Calculated properties

crystal & space group & system & theory & remark & result & observed \\
\hline
MoCo$_3$ & I4/mmm & cell parameters taken from CrCo$_3$ & DFT (PBEsol) & - & density of states within about 0.2 eV of the Fermi energy 1.074 states/eV per atom; mean Fermi speed 2.420 10⁵ m/s; spin polarisation in the vicinity of the Fermi level -6.26 %; largest atomic spin magnetic moment 0.623 Bohr magnetons & - \\
L12 TiAl3 & Pm-3m & - & DFT (r2SCAN) & - & density of states within about 0.2 eV of the Fermi energy 0.550 states/eV per atom; mean Fermi speed 5.427 10⁵ m/s & - \\
MnHg$_3$Se$_4$ & P-43m & - & DFT-LDA & - & density of states within about 0.2 eV of the Fermi energy 0.085 states/eV per atom; spin polarisation in the vicinity of the Fermi level 33.91 %; largest atomic spin magnetic moment 3.925 Bohr magnetons; magneto-crystalline anisotropy energy per atom (positive values indicate an easy axis) 0.000 meV/atom; magneto-crystalline anisotropy energy (MAE) per volume (positive values favour an easy axis) 0.000 MJ/m³; element-resolved orbital moment for the most magnetic element 0.015 Bohr magnetons & - \\
TaCoPt2Al4 & P4/mmm & cell parameters taken from TaCoNi2Al4 & MS-PBEl & - & density of states within about 0.2 eV of the Fermi energy 0.365 states/eV per atom; spin polarisation in the vicinity of the Fermi level 2.24 %; largest atomic spin magnetic moment 0.737 Bohr magnetons & - \\
LiY$_2$Cu$_2$ & P4/mbm & under 2 GPa pressure & DFT (PBEsol) & doubtful & density of states within about 0.2 eV of the Fermi energy 0.791 states/eV per atom & - \\
NiAs-type scandium monotelluride & P6$_3$/mmc & - & r2SCAN+rVV10 & - & density of states within about 0.2 eV of the Fermi energy 0.754 states/eV per atom; mean Fermi speed 3.076 10⁵ m/s; G$_{VRH}$ 38.97 GPa; polycrystalline Young's modulus (Hill) 98.47 GPa; second-order elastic constant C$_{11}$ 100.4 GPa; second-order elastic constant C$_{12}$ 37.28 GPa & - \\
Mn$_2$CoPd$_3$ & Cmmm & cell parameters taken from Mn$_2$CoNi$_3$ & SOGGA & - & density of states within about 0.2 eV of the Fermi energy 1.338 states/eV per atom; spin polarisation in the vicinity of the Fermi level 28.17 %; largest atomic spin magnetic moment 2.172 Bohr magnetons & - \\
Sc2Co3Sn2 & R3m & - & DFT (r2SCAN) & - & density of states within about 0.2 eV of the Fermi energy 0.633 states/eV per atom & - \\
Au2CuSn4 & C2/m & at 2 GPa & DFT (PBEsol) & - & density of states within about 0.2 eV of the Fermi energy 0.321 states/eV per atom & - \\
Sn3Te4 & R-3m & - & LDA (VWN) & - & density of states within about 0.2 eV of the Fermi energy 0.245 states/eV per atom & - \\
CuInSn2O6 & R3 & - & DFT (r2SCAN) & - & density of states within about 0.2 eV of the Fermi energy 0.733 states/eV per atom & - \\
Fe2P-type Pd$_2$Ge & - & - & DFT-LDA & - & density of states within about 0.2 eV of the Fermi energy 0.253 states/eV per atom & - \\
SnTa$_2$Se$_4$ & C2/m & - & DFT (r2SCAN) & - & density of states within about 0.2 eV of the Fermi energy 0.389 states/eV per atom & - \\
Ca2FeMoO6 & Fm-3m & - & r2SCAN+SOC & - & density of states within about 0.2 eV of the Fermi energy 0.162 states/eV per atom; largest atomic spin magnetic moment 3.930 Bohr magnetons; largest magnitude of the atomic orbital moment μ$_L$ 0.031 Bohr magnetons & Ca2FeMoO6 (P21/c): ordered moment = 4 μB (for Fe, neutron diffraction) \\
La$_2$InGa & P4/mmm & - & DFT (r2SCAN) & - & density of states within about 0.2 eV of the Fermi energy 0.502 states/eV per atom; mean Fermi speed 3.987 10⁵ m/s & - \\
Ta$_3$Ti$_2$W$_3$ & Immm & +1.6% axial strain in the [001] direction & hybrid DFT (HSE06) & - & density of states within about 0.2 eV of the Fermi energy 0.657 states/eV per atom; E$_{strained}$ − E$_{unstrained}$ 2.932 meV/atom; longitudinal stress in uniaxial tension (+) or compression (−) 3.480 GPa & - \\
MnWC$_2$ & P6$_3$/mmc & - & WC & - & density of states within about 0.2 eV of the Fermi energy 0.489 states/eV per atom & - \\
TiNbCo$_5$Pt & Pmm2 & - & DFT (r2SCAN) & - & density of states within about 0.2 eV of the Fermi energy 0.693 states/eV per atom; G$_{VRH}$ 145.4 GPa; polycrystalline Young's modulus (Hill) 365.9 GPa; ν$_{VRH}$ 0.258; longitudinal acoustic velocity (polycrystalline average) 6.413 km s⁻¹; aggregate shear-wave velocity V$_S$ 3.662 km s⁻¹ & - \\
Rh$_4$Cu$_2$In$_2$BC & I4/mmm & - & AM05 & - & density of states within about 0.2 eV of the Fermi energy 0.333 states/eV per atom & - \\
W2TiS6 & P-6m2 & - & DFT-LDA & - & density of states within about 0.2 eV of the Fermi energy 0.190 states/eV per atom & - \\
B1 cadmium telluride & - & biaxially strained by -0.75% in the (111) plane & vdW-DF3-opt2 & - & density of states within about 0.2 eV of the Fermi energy 0.487 states/eV per atom; mean Fermi speed 5.601 10⁵ m/s; E$_{strained}$ − E$_{unstrained}$ 0.810 meV/atom; mean in-plane stress (negative in compression) -0.543 GPa & - \\
α-Fe2O3 & R-3c & at 5 GPa & optB88-vdW+SOC & doubtful: the result may owe much to the strain of another method's geometry & density of states within about 0.2 eV of the Fermi energy 0.806 states/eV per atom; largest atomic spin magnetic moment 0.927 Bohr magnetons; largest magnitude of the atomic orbital moment μ$_L$ 0.041 Bohr magnetons & Fe2O3 (α, corundum, R-3c) at ambient pressure: ordered moment = 5 μB (for Fe) \\
PbPt$_2$S$_3$Se$_3$ & Cm & - & rev-vdW-DF2 & - & density of states within about 0.2 eV of the Fermi energy 0.119 states/eV per atom & - \\
Ti$_2$CoPd$_2$Si$_4$ & P-3m1 & +1.6% strain along [11-20], no Poisson relaxation & hybrid DFT (HSE06) & - & density of states within about 0.2 eV of the Fermi energy 0.486 states/eV per atom; E$_{strained}$ − E$_{unstrained}$ 2.963 meV/atom; longitudinal stress in uniaxial tension (+) or compression (−) 3.641 GPa & - \\